Computed values

cubic CsO4Cl (space group F-43m), +1% uniaxial strain along [110] / HSE06@PBE / theoretical direct band gap: 7.202 eV
tetragonal Zn3P2, uniaxial ε_[110] = -3%, ε⊥ = 0 / DFT (PBE) / mean NN distance: 2.353 angstrom / minimum first-shell distance around Zn: 2.325 angstrom / distance from Zn to its farthest first-shell neighbor: 2.591 angstrom
Cr5TlO8 (space group Pmna) / PBE+U / volume: 12.0 Å³ per atom
CuZn4MgO6 (space group P3m1), in the unit cell of MgZn4CdO6 / r2SCAN meta-GGA / electronic density of states near the Fermi level (within about 0.4 eV): 0.177 states/eV per atom / degree of spin polarisation around EF: -81.61 % / largest single-site spin moment (m_max): 0.631 μ_B
VZrHfO6 (space group P3m1) / PW91 / net magnetic moment μ: 0.11 μ_B/atom
NaCl-type ScAs / r2SCAN meta-GGA / volume: 20.6 Å³ per atom [experiment: volume = 20.39 Å³/atom (diffraction)]
Al2LuYO6 (space group P-3m1), external pressure of 5 GPa / PET-OMat-S+D3(BJ) (machine-learned potential) / volume: 11.2 Å³ per atom
HfGeO4 (space group P-4m2) / HSE06 hybrid DFT / theoretical VBM–CBM gap: 2.62 eV
ZnTe, ε_biax = +0.8% in the (001) plane / PBE+D3(BJ) / strain energy: 0.466 meV per atom / average in-plane stress (tensile positive): 0.595 GPa
NiPtCo2 (space group Pmmm) / r2SCAN meta-GGA / volume: 12.1 Å³ per atom
tetragonal SiS2 (space group I-42d) / DFT-LDA / C33: 66.77 GPa / C44: 45.65 GPa
ordered Ga0.5Al0.5P (space group R3m) / PET-OMat-S (machine-learned potential) / C44: 43.06 GPa / Poisson's ratio (Voigt–Reuss–Hill average): 0.243 / estimated Vickers hardness (empirical correlation): 7.338 GPa / polycrystalline longitudinal elastic wave velocity vl: 6.737 km/s / isotropic aggregate VS: 3.925 km/s / elastic-constant Debye temperature TD: 470.8 K
NaMgAs (space group P4/nmm) / DFT (PBEsol) / bulk modulus K: 35 GPa
SnPbO3 (space group Amm2), ε_biax = +2.25% in the (010) plane / DFT (PBE) (remark: doubtful) / theoretical VBM–CBM gap: 0.57 eV [experiment: unstrained SnPbO3 (Fd-3m): band gap = 2.8 eV (powder, UV-vis diffuse reflectance)]
MgS (space group P63mc), (0001) plane strained biaxially by +2.4%, remaining dimensions unchanged / DFT-LDA / theoretical direct band gap: 3.032 eV
Sb2S3 (space group C2/m) / PBE+D3 / formation energy per atom: -0.26 eV/atom [experiment: Sb2S3 (amorphous): formation enthalpy = -35.2 kcal/mol (298 K, orange form)]
Ti2ZrPb3O9 (space group Pmm2) / DFT (PBEsol) / volume: 13.3 Å³ per atom
ordered RuGe0.25Si0.75 (space group R3) / MACE-MPA-0 (machine-learned potential) / VRH shear modulus G: 107.3 GPa / Young's modulus (Voigt–Reuss–Hill average): 266.2 GPa / C11: 341.9 GPa / C12: 110.7 GPa / C13: 73.43 GPa / C33: 341.5 GPa
TiBiO3 (space group R3m) / DFT (PBE) / electronic density of states near the Fermi level (within about 0.4 eV): 0.556 states/eV per atom
Cd2RhMn (space group Fm-3m) / LDA (VWN) / electronic density of states near the Fermi level (within about 0.2 eV): 0.659 states/eV per atom / average vF: 4.349 10⁵ m/s / degree of spin polarisation around EF: -30.35 % / largest single-site spin moment (m_max): 3.683 μ_B
D0a AlCu3, ε_biax = +1% in the (010) plane / DFT (PBEsol) / electronic density of states near the Fermi level (within about 0.2 eV): 0.327 states/eV per atom
B1 AgF / PBE+D3(BJ) / volume: 15.2 Å³ per atom [experiment: volume = 14.89 Å³/atom (diffraction)]
RbScPBr (space group R3m) / MACE-MPA-0 (machine-learned potential) / bulk modulus K: 37 GPa
Rh / optB88-vdW / C44: 181.8 GPa [experiment: C44 = 184 GPa (fcc, 300 K)]
GaAl5P6 (space group P3m1), on the lattice of GaAl5As6 / HSE06@PBE / theoretical VBM–CBM gap: 2.21 eV
Pb3Y (space group Pm-3m) / LDA (VWN) / electronic density of states near the Fermi level (within about 0.2 eV): 0.526 states/eV per atom
Ga2ZnTe4 (space group Fmm2) / PET-OMat-S (machine-learned potential) / total energy with respect to the I-4-ordered phase: 5.425 meV per atom
BiGaRu2 (space group P21) / r2SCAN meta-GGA / electronic density of states near the Fermi level (within about 0.2 eV): 0.623 states/eV per atom
VTa2C3 (space group C2/m), ordered, space group C2/m / PET-OMat-S (machine-learned potential) / formation energy per atom: -0.55 eV/atom
AlFeBi2O6 (space group R3), -1.5% uniaxial strain parallel to [0001] / DFT (PBEsol) (remark: not the ground state) / largest single-site spin moment (m_max): 3.949 μ_B / strain energy: 1.402 meV per atom / uniaxial normal stress (compression negative): -2.394 GPa
YAlGa2N4 (space group I-4), -0.8% uniaxial strain along [001] / DFT (PBEsol) / electron effective mass: 0.25 m₀
CoMnLi2P2 (space group P-4m2), (001) plane strained biaxially by +1%, remaining dimensions unchanged / PBE+rVV10L / electronic density of states near the Fermi level (within about 0.2 eV): 0.539 states/eV per atom / strain energy: 1.721 meV per atom / average in-plane stress (tensile positive): 2.087 GPa